- Ag3NiF6 (Fm-3m): r²SCAN largest local spin magnetic moment μ_spin 1.490 Bohr magnetons
- Cd2SnGeAs4 (I-4): PET-OMat-S (machine-learned potential) V/N 28.0 Å³/atom
- Hg5Sn (R32), +3% uniaxial strain along [0001]: r²SCAN+SOC calculated band-gap energy 0.00 eV
- In7AlN8 (Pm): HSE06 calculated band-gap energy 1.02 eV
- WTaSTe3 (P3m1), at 2 GPa: vdW-DF-C09 electronic DOS in a window of about ±0.2 eV centered on the Fermi energy 0.780 states/eV per atom
- Mg3O2S (P-3m1): SevenNet-0 (machine-learned potential) lowest zone-centre optic mode frequency (negative when imaginary) 145.5 cm^-1
- In3GaO6 (R3): PBE0@PBE calculated lowest direct bandgap 3.737 eV
- BaCaNb2O6 (P4/mmm): PBEsol V/N 13.1 Å³/atom
- β-chromium(III) phosphate: PET-OMat-S+D3(BJ) (machine-learned potential) (remark: not the ground state) V/N 10.6 Å³/atom [experimental value: CrPO4 (Imma): volume = 11.74 Å³/atom (diffraction)]
- Pb2ZrTiO6 (PZT 50/50) (R3m): HSE06 calculated lowest direct bandgap 4.253 eV
- WMoS2Se2 (P3m1): PBE+D3(BJ) calculated band-gap energy 0.71 eV [experimental value: WMoS2Se2 (alloy, P63/mmc): optical gap = 1.74 eV (nanostructure, UV-Vis absorbance)]
- CaCu2Si2 (I4/mmm): SevenNet-l3i5 (machine-learned potential) lowest zone-centre optic mode frequency (negative when imaginary) 92.80 cm^-1
- Ge (germanium) (P43212), +1.5% uniaxial strain along [110], other dimensions held: HSE06 (remark: doubtful: the step to a band edge, which was taken from another method's bands, may not hold here) calculated lowest direct bandgap 0.616 eV
- orthorhombic nickel germanide (Pnma), +1.6% biaxial strain in the (001) plane: PBEsol electronic DOS in a window of about ±0.2 eV centered on the Fermi energy 0.286 states/eV per atom
- MgSnO2 (P4mm): HSE06@PBE calculated band-gap energy 2.79 eV
- BaCuF4 (Cmc21), +3% biaxial strain in the (001) plane: MACE-MPA-0+D3(BJ) (machine-learned potential) total energy per atom referenced to zero strain 5.030 meV/atom, average in-plane normal stress (+ tensile, − compressive) 1.720 GPa